Calculated properties

Ni3Cu5 (P2/m, monoclinic), (010) in-plane biaxial strain of +1.5%, no out-of-plane cell relaxation
functional: DFT (PBE)
remark: doubtful
density of states within about 0.2 eV of the Fermi energy: 0.885 states/eV per atom

Y4AsO4Cl (P2/m, monoclinic), +1% [010] uniaxial strain
functional: DFT (PBE)
computed E_g: 1.01 eV

SrCaZr2O6 (Fm-3m)
functional: hybrid DFT (HSE06)
computed E_g: 4.87 eV

InTe (indium(II) telluride) (P6_3/mmc, hexagonal), (0001) in-plane biaxial strain of -3.6%, no out-of-plane cell relaxation
functional: PBEsol+D3(BJ)
energy relative to the unstrained structure: 23.36 meV atom⁻¹
⟨σ_∥⟩ (tension positive): -3.403 GPa

ordered Sc0.6In0.2Al0.2N (I4mm, tetragonal), under biaxial strain of +3% in the (110) plane
functional: DFT (PBEsol)
energy relative to the unstrained structure: 21.77 meV atom⁻¹
⟨σ_∥⟩ (tension positive): 9.953 GPa

GeSi2O6 (C222, orthorhombic), under biaxial strain of -2.25% in the (001) plane
functional: DFT (PBEsol)
a-axis lattice constant: 5.027 Å
lattice parameter b: 8.845 Å
lattice parameter c: 5.824 Å
theoretical density: 2.882 g/cm^3
mean nearest-neighbour (NN) spacing: 1.626 Å
relative change in the (001) interplanar spacing: 2.742 %

KScSn2O6 (Amm2, orthorhombic)
functional: DFT (PBE)
volume per atom: 13.8 Å³/atom

MnI2 (manganous iodide), two-dimensional structure, uniaxially strained by +2% along a shortest lattice vector
functional: DFT (PBEsol)
magnetic moment per atom: 0.00 Bohr magnetons per atom

WZ gallium monoarsenide
functional: DFT (PBE)
volume per atom: 24.0 Å³/atom
lab value: GaAs (F-43m): volume 22.59 Å³/atom (diffraction)

ordered Ge0.25Sn0.75O, two-dimensional structure
functional: PW91
computed minimum direct band gap: 2.684 eV

TiVO4 (I-4m2), started as Pmn21
functional: vdW-DF-C09
remark: doubtful: it includes the strain energy of another functional's geometry
E_f: -2.96 eV atom⁻¹

SiO2 (silicon(IV) oxide) (I4_1/amd, tetragonal)
functional: DFT (PBE)
theoretical density: 3.762 g/cm^3
mean nearest-neighbour (NN) spacing: 1.771 Å
a-axis lattice constant: 3.529 Å
lattice parameter c: 8.518 Å
shortest Si–X distance (X any atom): 1.771 Å
lab value: SiO2 (phase not stated): density 2.65 g/cm³ (crystalline)

AuIn (Pm-3m, cubic)
functional: PBE+D3
volume per atom: 20.7 Å³/atom

InS (indium(II) sulfide) (C2/m, monoclinic), under biaxial strain of -0.5% in the (001) plane
functional: PBE+D3(BJ)
electron band mass: 0.28 m_0
lab value: unstrained InS (orthorhombic, Pnnm): electron mass 0.4 m_e

PbO (plumbous oxide), two-dimensional structure
functional: PBE0@PBE
computed E_g: 4.48 eV

ordered Sn1.5Ge1.5N4 (P-6, hexagonal)
functional: DFT (PBEsol)
remark: without LO-TO splitting
top zone-centre optical mode: 842 cm^-1